When the (100) surface of tetragonal SrTiO3 in I4/mcm (11.0 Å film) is calculated with PBE, the ionization potential is 6.24 eV. When SrTiO3 (cubic perovskite, Pm-3m) is measured, the ionisation energy is 7.5 eV ((001) face, photoelectron spectroscopy).
We ran SCAN on the tetragonal Ge2Si(1 0 0) surface in I-4m2, no. 119 (8.0 Å film, hydrogen-capped) and found that its ionization potential is 4.74 eV.